First-principles data

Crystal  Symmetry  Case  Theory  Remark  Result  experimental value
HgGeI₄  -  2D sheet  PBE  -  valence band maximum below the vacuum level 6.17 eV  -
hcp ruthenium  P6₃/mmc, no. 194  biaxially strained by +0.75% in the (0001) plane  r²SCAN  -  mean atomic volume 13.7 Å3/atom  unstrained Ru (P63/mmc): volume = 13.55 Å³/atom (diffraction)
SnBiSbSe4  R3m  -  HSE06  -  calculated bandgap energy 0.45 eV  -
trigonal MnPt₂Co  P3m1, no. 156  -  PBEsol  not the ground state  mass density 15.38 g/cm³; average nearest-neighbor distance 2.536 Å; lattice parameter a 2.714 Å; lattice constant c 8.529 Å; mean distance d_avg of the 12 nearest atoms from the Pt site 2.738 Å  -
rhombohedral Li₄Fe₃NiO₈  R3̄m, no. 166  -  LDA  -  largest local magnetic moment (spin contribution) 0.975 μB  -
tetragonal ordered Mg₀.₅Hg₀.₅S  P4̄m2, no. 115  -  HSE06  -  calculated bandgap energy 2.03 eV  -
trigonal ordered HgS₀.₅Se₀.₅  P3m1, no. 156  biaxially strained by -1.2% in the (0001) plane  LAK  -  mean atomic volume 29.2 Å3/atom  -
cubic SrZrO3  Pm-3m  at 7.5 GPa  PBEsol  -  effective mass of electrons 0.46 mₑ  -
cubic Si₇C  P4̄3m, no. 215  -  r²SCAN  -  bulk elastic modulus 113 GPa  -
orthorhombic antimony telluride (Sb₂Te₃)  Pnma, no. 62  biaxially strained by +1% in the (100) plane  LDA  doubtful  directionally averaged hole effective mass (harmonic mean) 0.236 mₑ  unstrained Sb2Te3 (R-3m): hole mass = 0.34 m_e (300 K)
rhombohedral ordered CoGe₀.₆₂₅Si₀.₃₇₅  R3, no. 146  -  SevenNet-0 (machine-learned potential)  -  elastic modulus C44 55.66 GPa; Hill-averaged Poisson ratio 0.338; polycrystalline longitudinal sound velocity 5.529 km/s; transverse acoustic velocity vT in polycrystalline form 2.734 km/s; elastic Debye temperature θD 400.8 K  -
tetragonal ordered ZnTe₀.₅Se₀.₅  P4̄m2, no. 115  under biaxial strain of +1% in the (100) plane, other dimensions fixed  RPBE  -  energy difference ΔE with respect to the unstrained lattice 1.886 meV/atom; direction-averaged in-plane stress σip (positive for tension) 1.028 GPa  -